DFT results

chalcopyrite AgInSe2 (I-42d), +1.6% uniaxial strain along [001] by DFT-PBEsol → atomic volume 27 A^3/atom; vs experimental value: unstrained AgInSe2 (I-42d): volume 27.00 Å³/atom (diffraction)
HfCoNiSi2 (Cccm), (001) biaxial strain, ε = +2.4% by DFT-r2SCAN (remark: doubtful) → total energy per atom referenced to zero strain 18.21 meV/atom